Simulation summary

With PBEsol, we obtain for LiO6Sc2Ta [No. 14] (remark: without LO-TO splitting) an ω_max(Γ) of 771 1/cm.
Calculations on CuPtO3 [R-3] with CHGNet 0.3.0 (machine-learned potential) (remark: without LO-TO splitting) yield an ω_max(Γ) of 544 1/cm.
Calculations on AgCdNaSiTe4 [No. 82] (keeping the NaAgZnSiTe4 lattice) with PBEsol (remark: without LO-TO splitting) yield an ω_max(Γ) of 365 1/cm.
Calculations on GeS2 [P3121] (-1.5% biaxial strain in the (0001) plane) with CHGNet 0.3.0 (machine-learned potential) (remark: without LO-TO splitting) yield an ω_max(Γ) of 316 1/cm.
With r²SCAN, we obtain for ordered Ge0.5Si2Sn0.5C2 [No. 82] (remark: without LO-TO splitting) an ω_max(Γ) of 763 1/cm.
Calculations on zeta′-Au5Sn (-0.75% strain applied along the [0001] axis) with HSE06 (remark: without LO-TO splitting) yield an ω_max(Γ) of 134 1/cm.
Calculations on Ga2La3 [No. 139] (+3% (001) biaxial strain) with r²SCAN (remark: without LO-TO splitting) yield an ω_max(Γ) of 115 1/cm.
Calculations on CdGaSbTe [No. 160] (+1.5% (0001) biaxial strain) with SevenNet-0 (machine-learned potential) (remark: without LO-TO splitting) yield an ω_max(Γ) of 158 1/cm.
Calculations on ScIr2Ga2 [I4/mmm] with PBEsol (remark: without LO-TO splitting) yield an ω_max(Γ) of 307 1/cm.
With PBEsol, we obtain for AuBrCa2O2 [No. 166] (remark: without LO-TO splitting) an ω_max(Γ) of 602 1/cm.
With EAM (force field), we obtain for δ-Al3Pd2 (+1% (11-20) biaxial strain) (remark: without LO-TO splitting) an ω_max(Γ) of 310 1/cm.
With r²SCAN, we obtain for Cd3Se7Zn4 [No. 160] (-2% (0001) biaxial strain) (remark: without LO-TO splitting) an ω_max(Γ) of 245 1/cm.
Calculations on ordered GeS0.5Se0.5 [No. 141] with WC (remark: without LO-TO splitting) yield an ω_max(Γ) of 194 1/cm.
Calculations on Ni5Zr [No. 65] (-0.8% strain applied along the [010] axis) with PBEsol (remark: without LO-TO splitting) yield an ω_max(Γ) of 267 1/cm.
With PET-MAD-S 1.6 (machine-learned potential), we obtain for MgS [R3m] (remark: without LO-TO splitting) an ω_max(Γ) of 381 1/cm. As measured, MgS (Fm-3m) has a highest zone-centre phonon of 240 cm⁻¹ (infrared spectroscopy).
Calculations on S5SeSnZr2 [No. 156] with rVV10 (remark: without LO-TO splitting) yield an ω_max(Γ) of 330 1/cm.
With r²SCAN, we obtain for CuAlSnS4 [I-4] (on the lattice of CuAlSnSe4) (remark: without LO-TO splitting) an ω_max(Γ) of 375 1/cm.
With PBEsol, we obtain for RhRuScZr [No. 216] (remark: without LO-TO splitting) an ω_max(Γ) of 254 1/cm.
With r²SCAN, we obtain for AuPdTi [No. 107] (under biaxial strain of -1.5% in the (110) plane, other dimensions fixed) (remark: without LO-TO splitting) an ω_max(Γ) of 231 1/cm.
With SevenNet-l3i5 (machine-learned potential), we obtain for wurtz-stannite Cu2MnS4Si (remark: without LO-TO splitting) an ω_max(Γ) of 488 1/cm.
With PET-OMat-S (machine-learned potential), we obtain for HfN4NbZr2 [No. 25] (remark: without LO-TO splitting) an ω_max(Γ) of 626 1/cm.
With r²SCAN+D3(BJ), we obtain for BrH2La [No. 166] (at 4.5 gigapascals) (remark: without LO-TO splitting) an ω_max(Γ) of 1179 1/cm.
With MACE-MPA-0 (machine-learned potential), we obtain for Cd3ZnSe3Te [Cm] (+1.5% uniaxial strain along [100]) (remark: without LO-TO splitting) an ω_max(Γ) of 171 1/cm.
With PET-MAD-S 1.6 (machine-learned potential), we obtain for Br6Fr2KY [No. 225] (remark: without LO-TO splitting) an ω_max(Γ) of 190 1/cm.